First-principles data

SrPdIn₄ (P2₁/m), Y_Sr defect, 1 in 4 | HISS | electronic DOS in a window of about ±0.4 eV centered on the Fermi energy: 0.299 states/eV per atom
NbMoSi₂C₄ (P3m1), Al_Mo defect, 1 in 4 | r²SCAN | electronic DOS in a window of about ±0.4 eV centered on the Fermi energy: 0.400 states/eV per atom
PdBiTe (P213), (001) surface, 6.6 Å film | HSE (remark: doubtful: this k-mesh is coarse for a metal) | ionisation energy: 4.84 eV
ZrTiTa2Sn2Te12 (P1) | rVV10 | electronic DOS in a window of about ±0.4 eV centered on the Fermi energy: 0.491 states/eV per atom | ΔH_mix relative to ZrTaSnTe₆ (Cm) and TiTaSnTe₆ (Cm): 1.936 meV atom⁻¹
ScBi₂SbSe₆ (Cm), atomically thin sheet, 1 layer | HSE06+D3 | average nearest-neighbor distance: 2.743 Å | vertical distance between the top and bottom atoms: 6.789 Å | unit-cell edge length a: 4.009 Å | b-axis lattice constant: 7.042 Å
Co₈Sn (I4/mmm) | MACE-MPA-0 (machine-learned potential) | minimum optical phonon frequency ω_min at the Γ point (imaginary modes negative): 113.6 cm-1
Y5AuSe4 (I4/m), La substituting for Y (next to 2 Au and 4 Se), 1 in 20 | r2SCAN+SOC (remark: doubtful: it includes the strain energy of another functional's geometry) | substitutional energy: -0.05 eV
Pt3Au (Pmmm), (110) surface, 9.1 Å film | r2SCAN+SOC | theoretical E_gap: 0.00 eV
Mn2AuC (R-3m), (11-20) surface, 5.8 Å film | HSE03 | electronic DOS in a window of about ±0.2 eV centered on the Fermi energy: 0.358 states/eV per atom | spin polarization near the Fermi level: -0.04 % | maximum local spin moment: 3.452 μB
YRhPtSi₂ (I4̄m2), v_Rh× defect, 25-atom cell | r²SCAN | avg. 1NN radial relaxation around the defect (+ outward, − inward): -0.104 Å | largest displacement magnitude among host-lattice atoms: 0.104 Å
TaNb₆Ru₇ (100) (C2/m), 9.2 Å film | r²SCAN | work function: 4.08 eV
Mn₂Ga₅ (P4/mbm) | GGA-PBEsol | atomic volume: 14.2 Å3/atom; vs experiment: volume 15.19 Å³/atom (293 K, diffraction)
Li2PdSb (F-43m), neutral Li vacancy (next to 4 Li and 4 Pd), 32-atom cell | r2SCAN+SOC | electronic DOS in a window of about ±0.4 eV centered on the Fermi energy: 0.330 states/eV per atom
Pd₄CoCu₃O₈ (R3̄m) | GGA-PBEsol | electronic DOS in a window of about ±0.4 eV centered on the Fermi energy: 0.726 states/eV per atom | spin polarization near the Fermi level: -2.61 % | maximum local spin moment: 0.185 μB
AuGaTe₃ (010) (P1̄), 12.8 Å film | HSEsol | theoretical E_gap: 0.35 eV
LaYCu₂O₄ (P3̄m1) | GGA-PBEsol (remark: doubtful) | hole conductivity effective mass (directional harmonic mean): 2.392 mₑ
Cs2TaF2Br4 (C2/m), (110) surface, 12.2 Å film | WC | work function: 3.44 eV
Ga4Se3STe2 (Cm) | HSE | E_form: -0.64 eV/atom
Ti₈Al₅Ga (Immm) | GGA-PBEsol | electronic DOS in a window of about ±0.4 eV centered on the Fermi energy: 0.660 states/eV per atom | G_VRH: 98.79 GPa | Hill-averaged Young's modulus: 234.2 GPa | maximum zone-centre phonon frequency ω_max of the modelled cell: 487.3 cm-1 | ΔH_mix relative to Ti₄Al₃ (P6/mmm) and Ti₄Ga₃ (P6/mmm): -4.802 meV atom⁻¹ | Poisson's ratio from the Hill-averaged bulk and shear moduli: 0.185
CaRuCoAs2 (I-4m2), (100) surface, 7.9 Å film | HSE | theoretical E_gap: 0.00 eV
BaCdBiF, thin film exposing the (100) face, about 9 Å thick (on the ordered crystal's own axes), with As for the outermost Bi | r²SCAN | theoretical direct band gap: 0.806 eV
Nb₄W₃ (0001) (R3̄m), 19.4 Å film | HSE | theoretical E_gap: 0.00 eV
TiCoSi₄ (112̄0) (R3̄m), 5.4 Å film | optB86b-vdW | work function: 4.64 eV
PdGeS3 (C2/m), Pt substituting for Pd, 16.7% Pt | r2SCAN+rVV10 | unit-cell edge length a: 14.21 Å | b-axis lattice constant: 3.465 Å | c lattice constant: 9.122 Å | doped-site bond distance d_avg, averaged over the 4 nearest neighbours: 2.327 Å | volumetric strain based on volume per atom: 0.205 %
LiMnF4 (P21/c), (010) surface, 7.0 Å film | PBEsol+DMFT | max. long-lived d moment (PM state): 3.927 μB | max. d-shell μ_inst: 3.980 μB
MgLaPt₄Al₂ (112̄0) (R3̄m), 6.4 Å film | r²SCAN | work function: 4.01 eV
Zn₂Ta₃NbN₈ (R3̄m) | HSE (remark: doubtful: it includes the strain energy of another functional's geometry) | ΔH_mix relative to ZnTa₂N₄ (Fd3̄m) and ZnNb₂N₄ (Fd3̄m): -0.561 meV atom⁻¹
V₄Mo₅ (I4/mmm) | PET-OMat-S (machine-learned potential) | E_form: -0.11 eV/atom
Ca2ZnO3 (Immm), (001) surface, 14.5 Å film | LDA+U | theoretical direct band gap: 1.738 eV
FeCoHfSi₂ (I4̄m2), v_Fe× defect, 25-atom cell | r2SCAN+rVV10 | electronic DOS in a window of about ±0.4 eV centered on the Fermi energy: 0.490 states/eV per atom
YLuO₃ (112̄0) (R3c), 11.4 Å film | SevenNet-0+D3(BJ) (machine-learned potential) | E_surf: 1.57 J/m^2
In₂S₂Se (C2/c) | PET-OMAD-S (machine-learned potential) | G_VRH: 22.34 GPa | Hill-averaged Young's modulus: 60.76 GPa | Poisson's ratio from the Hill-averaged bulk and shear moduli: 0.360 | speed of sound (longitudinal, polycrystalline): 4.364 km/s | speed of sound (shear waves, polycrystal): 2.041 km/s | θD from elastic constants: 240.3 K